Within GGA-PBEsol, monoclinic N₆Zn [C2, #5] (under 6 GPa pressure) is found to have a CBM effective mass of 0.90 m0. monoclinic C₅FeO₅ [C2/c, #15] (under 3 GPa pressure) was studied in r2SCAN+D3(BJ) (remark: doubtful), where its orientationally averaged effective hole mass (harmonic average) equals 5.321 m0. Within vdW-DF2, Cd8SeTe7 [Fmm2] (remark: doubtful: it includes the strain energy of another functional's geometry) is found to have a ΔE_f of -0.42 eV atom⁻¹. triclinic B₂Cu₂S₃Se [P1, #1] (C2 atomic arrangement with 50% mixed pairs) was studied in r2SCAN meta-GGA, where its calculated electronic band gap equals 1.81 eV. Within HSE06 hybrid DFT, ilmenite-type lithium niobate [R3̄, #148] is found to have a V/N of 11.1 A^3/atom. Experimentally, it has a volume of 11.26 Å³/atom (diffraction). Within r2SCAN+D3(BJ)-ATM, monoclinic C₂H₆N₄Se₂ [P2₁/c, #14] (under 3 GPa pressure) is found to have a calculated electronic band gap of 1.27 eV. monoclinic Al₂In₃PSb₄ [C2, #5] (ε_biax = -1.5% in the (001) plane) was studied in GGA-PBEsol, where its orientationally averaged effective hole mass (harmonic average) equals 0.107 m0, its energy difference ΔE with respect to the unstrained lattice equals 4.260 meV atom⁻¹ and its half-trace of the in-plane stress tensor (compression negative) equals -1.371 GPa. cubic Al₂In₆O [Fm3̄m, #225] was studied in GGA-PBEsol, where its ΔE_f equals -0.03 eV atom⁻¹. Within HSE12s, tetragonal InLi₃ [I4/mmm, #139] (with the lattice vectors of Pd₃In) is found to have a density of states N(E) averaged over approximately E_F ± 0.2 eV of 0.322 states/eV per atom, an average v_F of 9.699 10⁵ m/s, a stiffness matrix element C11 of 39.93 GPa, a stiffness matrix element C12 of 46.05 GPa, a stiffness matrix element C13 of 44.86 GPa and a stiffness matrix element C33 of 36.13 GPa. orthorhombic BiNi₂O₈Sb [Imm2, #44] was studied in r2SCAN meta-GGA, where its magnetization M equals 0.17 μB per atom. tetragonal Co₄Nb₅W [P4/mmm, #123] (with the lattice vectors of Nb₅WMo₄) was studied in r2SCAN meta-GGA, where its magnetization M equals 0.72 μB per atom. tetragonal Co₆FeMn [I4/mmm, #139] was studied in GGA-PBEsol (remark: doubtful), where its V/N equals 10.4 A^3/atom. rhombohedral C₅TiV₄ [R3̄m, #166] was studied in DFT-LDA, where its density of states N(E) averaged over approximately E_F ± 0.2 eV equals 0.432 states/eV per atom. Mg2ZnS2Se [I4mm] was studied in r2SCAN meta-GGA, where its volumetric mass density equals 3.937 g cm⁻³, its nearest-neighbor distance averaged over all atoms equals 2.529 Å, its length of lattice vector a equals 3.722 Å, its c lattice constant equals 15.65 Å and its average of the 6 shortest interatomic distances from the Mg site equals 2.632 Å. Within r2SCAN+rVV10, Mn6ZnGe [P-6m2] is found to have a ΔE_f of -0.05 eV atom⁻¹. tetragonal AlNaSe₂ [I4/mcm, #140] was studied in PET-MAD-S 1.6 (machine-learned potential), where its bulk modulus K equals 32 GPa.